Simulation summary

Formula	Symmetry	Case	Method	Remark	Result	lab value
Hf₂V₂CN₃	C2/m, no. 12	(010) surface plane, 7.7 Å film	DFT (LDA)	doubtful: it includes the strain energy of another functional's geometry	surface formation energy 3.21 J m-2	-
AlN	F-43m	(110) surface, 9.3 Å film	DFT-PBEsol	-	calculated energy band gap 2.62 eV	bulk AlN (zinc blende, F-43m): band gap 5.34 eV (indirect)
YCu	Pm-3m, no. 221	(110) surface plane, 12.1 Å film	DFT-PBEsol	-	density of electronic states g(E) within roughly 0.2 eV on either side of the Fermi level 0.773 states/eV per atom	-
3R-AgGaO₂	-	-	SevenNet-l3i5 (machine-learned potential)	-	mean atomic volume 12.6 A^3/atom	AgGaO2 (Pna21): volume 13.59 Å³/atom (293 K, diffraction)
MgSO₄	Cmcm, no. 63	-	HSE06@PBE	-	calculated energy band gap 7.84 eV	-
ZrHf₃O₈	C2/m, no. 12	-	DFT-PBE	-	mean Hf–neighbor distance (6 nearest neighbors) 2.097 Å	-
Mo4S5TeSe2	Pm	-	DFT-PBE	doubtful: it includes the strain energy of another functional's geometry	energy of mixing ΔE_mix (reference states: Mo₄S₅Se₃ and Mo₄S₅Te₃, both in space group Pm) 1.555 meV per atom	-
Ta₂O₅	Cmmm, no. 65	(010) surface plane, 13.0 Å film	LAK	doubtful: it includes the strain energy of another functional's geometry	surface formation energy 0.72 J m-2	-
TaNb₄N₅	I4/m, no. 87	(001) surface plane, 4.3 Å film	DFT-PBE	doubtful	density of electronic states g(E) within roughly 0.2 eV on either side of the Fermi level 0.540 states/eV per atom	-
Li₄Ti₂SiGeO₁₀	P-4m2, no. 115	-	DFT-PBEsol	-	ρ 3.406 g/cm³; average nearest-neighbour interatomic distance 1.776 Å; a 6.517 Å; unit cell dimension c 4.410 Å; mean Ge–neighbor distance (4 nearest neighbors) 1.752 Å; mean Si–neighbor distance (4 nearest neighbors) 1.643 Å	-
InAl₂As₂P	P3m1, no. 156	neutral antisite In on the P sublattice (In_P), 54-atom cell	DFT (LDA)	doubtful	net spin magnetisation per cell 0.500 μB; largest on-site spin moment 0.041 μB	-
Na2Li2B2O5	P1	-	PBE0@PBE	-	calculated energy band gap 6.54 eV	-
ZrN	P6₃/mmc, no. 194	-	DFT-PBEsol	-	density of electronic states g(E) within roughly 0.2 eV on either side of the Fermi level 0.344 states/eV per atom; ⟨vF⟩ 5.678 10⁵ m/s	-
Ge3SnSi2N8	Pm	-	PW91	doubtful: it includes the strain energy of another functional's geometry	E_f -0.30 eV per atom	-
ScInN2	Pmmn	-	WC	doubtful	hole eff. mass (directional harmonic avg.) 0.581 mₑ	-
Th₄AsP₃	Im-3m, no. 229	Si on the As site (Si_As), 1 in 4	PET-MAD-S 1.6 (machine-learned potential)	-	substitution energy 1.50 eV	-